First-principles data

1. MgZnO2 (space group No. 156): DFT (PBEsol) calculated VBM–CBM gap 1.70 eV [experiment: MgZnO2 (alloy, P63mc): band gap = 4.5 eV (film)]
2. (001) pseudobrookite magnesium dititanate surface, 10.0-Å-thick slab: DFT (r2SCAN) EA 3.65 eV
3. MgTe (space group Fm-3m): PET-OMat-S (machine-learned potential) average volume per atom 26.6 A^3/atom [experiment: MgTe (P63mc): volume = 33.00 Å³/atom (diffraction)]
4. tantalum monoarsenide (TaAs) (space group No. 109), (100) face, 3.4-Å-thick slab: DFT (LDA) ionization potential 5.18 eV